LDA predicts that PbSi2 (space group P3m1) has a bulk elastic modulus of 65 GPa.
PBE gives TaZr2NbO8 (space group P-4m2, no. 115) (external pressure of 7.5 GPa) (remark: doubtful) an electronic density of states near the Fermi level (within about 0.4 eV) of 0.522 states/eV per atom.
PBEsol gives NaGaTe2 (space group I4/mcm, no. 140) (using the NaInTe2 cell parameters) a mean nearest-neighbor separation of 2.892 Å and a mean distance d_avg of the 4 nearest atoms from the Ga site of 2.680 Å.
SCAN gives anti-Ruddlesden-Popper Ba4Sb2O (space group I4/mmm, no. 139) a V/N of 36 A^3/atom. In the lab, it shows a volume of 33.55 Å³/atom (diffraction).
PBE gives ZrSiC2 (space group P3m1, no. 156) (remark: doubtful: it includes the strain energy of another functional's geometry) a formation energy from the elements of -0.1 eV/atom.
rigid-ion Morse (force field) gives SnGeSi2O8 (space group P321, no. 150) (P321 configuration, 0% heteroatomic pairs) a configurational energy (P3 ordering taken as zero) of 2.582 meV/atom.
SevenNet-l3i5 (machine-learned potential) gives Pb2GeSiO8 (space group C2/m) a V/N of 12 A^3/atom.
HSE06+D3(BJ) predicts that ordered Si0.5Sn0.5 (space group Cm, no. 8) (remark: doubtful: the step to a band edge, which was taken from another method's bands, may not hold here) has a calculated VBM–CBM gap of 0.0 eV.
SevenNet-0 (machine-learned potential) predicts that ZrSn2GeO8 (space group Cmm2, no. 35) has a Voigt–Reuss–Hill shear modulus of 89.13 GPa, an E_Hill of 230.0 GPa, a ν_H of 0.290, a v_L (polycrystal) of 7.038 km s⁻¹, a polycrystalline shear wave velocity of 3.828 km s⁻¹ and a Debye temperature from elastic wave velocities of 554.7 K.
MACE-MPA-0 (machine-learned potential) gives NbZrO4 (space group P4/nbm, no. 125) a formation energy from the elements of -3.0 eV/atom.
PBE predicts that WMo3S4Te4 (space group Pm, no. 6) (+3% (001) biaxial strain, out-of-plane dimension fixed) has a CBM effective mass of 0.72 mₑ.
mBJ gives CuAg7O4 (space group R-3m, no. 166) a calculated E_g^dir of 0.598 eV.
LDA gives NbVGa6 (space group C2/m, no. 12) an electronic density of states near the Fermi level (within about 0.2 eV) of 0.240 states/eV per atom.
PBE gives AlN (space group F-43m) (+0.8% biaxial strain in the (110) plane) a static ε_r of 9. When AlN (F-43m) is measured, the static permittivity is 8.07 (film, from the ellipsometric dielectric function).
PBE gives TaNb3As2P2 (space group Cm) (-1.6% uniaxial strain along [010]) a calculated VBM–CBM gap of 0.0 eV.
PET-MAD-S 1.6 (machine-learned potential) gives C49-TiSi2 (biaxially strained by +0.5% in the (010) plane) an E_strain of 0.695 meV/atom and an average in-plane normal stress (+ tensile, − compressive) of 1.609 GPa.
PET-OMat-S (machine-learned potential) predicts that ordered Ta0.5Nb0.5Si (space group Immm, no. 71) has a Voigt–Reuss–Hill shear modulus of 76.59 GPa, an E_Hill of 199.0 GPa, a ν_H of 0.299, a v_L (polycrystal) of 5.574 km s⁻¹, a polycrystalline shear wave velocity of 2.984 km s⁻¹ and a Debye temperature from elastic wave velocities of 394.4 K.
PBEsol gives Pb2SnTiO6 (space group P4mm) (+2% biaxial strain in the (001) plane) a V/N of 13 A^3/atom.
PET-OMAD-S (machine-learned potential) predicts that PbPt2S2Te (space group P-4m2, no. 115) (biaxially strained by +0.8% in the (100) plane) has an E_strain of 1.016 meV/atom and an average in-plane normal stress (+ tensile, − compressive) of 0.820 GPa.
MACE-MPA-0+D3(BJ) (machine-learned potential) predicts that ordered CdSe0.5Te0.5 (space group R3m, no. 160) has a V/N of 32 A^3/atom.
PET-OMat-S (machine-learned potential) predicts that Ag3Cu3Sn2 (space group Pm, no. 6) (under uniaxial strain of +0.8% in the [001] direction) has a V/N of 17 A^3/atom.
PET-OMat-S (machine-learned potential) gives CaHfPd10 (space group P6/mmm, no. 191) a minimum optical phonon frequency ω_min at the Γ point (imaginary modes negative) of -62.93 cm-1.
SevenNet-l3i5 (machine-learned potential) gives GeSO3 (space group P21/m) (remark: doubtful: it relaxed to a cell whose proportions differ from the given one's by over 8%) a Voigt–Reuss–Hill shear modulus of 5.28 GPa, an E_Hill of 13.66 GPa, a ν_H of 0.294, a v_L (polycrystal) of 2.562 km s⁻¹, a polycrystalline shear wave velocity of 1.383 km s⁻¹ and a Debye temperature from elastic wave velocities of 174.2 K.
AM05 gives NbMoCN (space group P3m1, no. 156) (biaxially strained by -2.4% in the (0001) plane) a V/N of 10 A^3/atom.